First-principles data

| compound | symmetry | case | theory | remark | result | measured |
|---|---|---|---|---|---|---|
| W<sub>3</sub>SnSe<sub>5</sub>Te<sub>3</sub> | Pm | -3% uniaxial strain parallel to [010] | PBE+D3(BJ) | - | a-axis length 6.290 Å; unit-cell parameter b 3.338 Å; unit-cell parameter c 12.99 Å; D<sub>calc</sub> 8.817 g/cm^3; mean NN distance 2.597 Å; shortest center-to-vertex distance in the W coordination polyhedron 2.525 Å | - |
| La<sub>5</sub>AlO<sub>9</sub> | R3 | - | HSE06@PBE | - | calculated direct gap E<sub>g</sub>,dir 5.971 eV | - |
| PbSnCS | P3m1 | - | rev-vdW-DF2 | - | volume 23.8 A^3/atom | - |
| CoAgAlAs | Pm | - | PBEsol | doubtful: it includes the strain energy of another functional's geometry | ΔE<sub>f</sub> -0.07 eV/atom | - |
| Ni<sub>6</sub>SbTe<sub>2</sub> | I4mm | - | PET-MAD-S 1.6 (machine-learned potential) | - | volume 15.2 A^3/atom | - |
| BaSnTi<sub>2</sub>O<sub>6</sub> | Pmm2 | - | LDA+U | - | directionally averaged hole effective mass (harmonic mean) 0.647 m_0 | - |
| CsNiP<sub>3</sub>O<sub>9</sub> | P-6c2 | - | PBE+U | - | a-axis length 6.880 Å; unit-cell parameter c 10.02 Å | - |
| NaLiNb<sub>2</sub>O<sub>6</sub> | R3 | -0.5% (10-10) biaxial strain | PBE | - | unit-cell parameter c 13.93 Å; D<sub>calc</sub> 4.432 g/cm^3; mean NN distance 1.957 Å; shortest center-to-vertex distance in the Li coordination polyhedron 2.180 Å; first-shell Li bond distance (max.) 2.283 Å; relative change in the (10-10) interplanar spacing 0.337 % | - |
| zinc-blende SiGe | F-43m | - | SCAN | - | volume 21.3 A^3/atom | - |
| Ga4TeSe3 | P3m1 | - | PBE+D4 | - | calculated band gap 0.43 eV | - |
| LiCrOF<sub>3</sub> | P2<sub>1</sub> | - | r2SCAN | - | highest spin magnetic moment among all atomic sites 2.260 μ_B | - |
| Hf4TiGeSi2O16 | P-4m2 | - | LDA | doubtful | m<sub>e</sub>* 8.36 m_0 | - |
| KLaSn<sub>2</sub>O<sub>6</sub> | Pmm2 | - | MACE-MPA-0 (machine-learned potential) | - | frequency of the lowest Γ-point optical mode (negative values denote imaginary frequencies) 48.62 1/cm | - |
| rhombohedral perovskite potassium metaniobate | - | - | PBEsol | - | energy per atom referenced to the Amm2 structure -0.24 meV/atom | - |
| MgGeN2 | P3m1 | +1% biaxial strain in the (0001) plane | PBEsol | - | volume 12.2 A^3/atom | - |
| Ga4AlP5 | Imm2 | -2.4% biaxial strain in the (001) plane | PBE | doubtful: differences from other cells or methods may come from unequal k-meshes, smearings or other settings | m<sub>e</sub>* 0.31 m_0 | - |
| WNbS<sub>2</sub>Te<sub>2</sub> | P3m1 | -3% uniaxial strain parallel to [11-20] | rVV10 | - | volume 22.9 A^3/atom | - |
| Fe<sub>2</sub>Co<sub>3</sub>Au<sub>3</sub> | Pmmm | - | PW91 | - | magnetic moment per atom 1.40 μ_B/atom | - |
| MgZn<sub>4</sub>O<sub>5</sub> | P6<sub>3</sub>mc | - | MACE-MPA-0 (machine-learned potential) | - | Hill shear modulus 41.46 GPa; Young's modulus E in the Hill approximation 112.3 GPa; E<sub>rel</sub> (reference: P3m1 ordering, 20% unlike pairs) 0.438 meV/atom; ν (Hill average) 0.355; aggregate compressional wave velocity V<sub>P</sub> 6.125 km/s; aggregate shear-wave velocity V<sub>S</sub> 2.905 km/s | - |
| In5GaN6 | P-4m2 | - | r2SCAN | - | D<sub>calc</sub> 6.767 g/cm^3; mean NN distance 2.119 Å; a-axis length 3.472 Å; unit-cell parameter c 14.82 Å; average distance from the N site to its 4 nearest neighbors 2.132 Å | - |
| Zr<sub>3</sub>TiS<sub>8</sub> | Pmm2 | - | HSE03 | - | calculated direct gap E<sub>g</sub>,dir 1.843 eV | - |
| Ga<sub>2</sub>AlAs<sub>3</sub> | P3m1 | under uniaxial strain of +2% in the [11-20] direction, other dimensions fixed | PBEsol | - | strain-induced change in total energy 3.624 meV/atom; applied uniaxial stress (σ > 0 for tension) 2.535 GPa | - |
| alpha-SnO | P4/nmm | - | vdW-DF | doubtful: it relaxed to a cell whose proportions differ from the given one's by over 8% | volume 21.3 A^3/atom | volume = 17.48 Å³/atom (diffraction) |
| 2H-tungsten(IV) selenide | - | -0.5% (0001) biaxial strain | GFN1-xTB (tight binding) | - | strain-induced change in total energy 0.604 meV/atom; mean in-plane stress σ<sub>∥</sub> (positive = tensile) -1.037 GPa | - |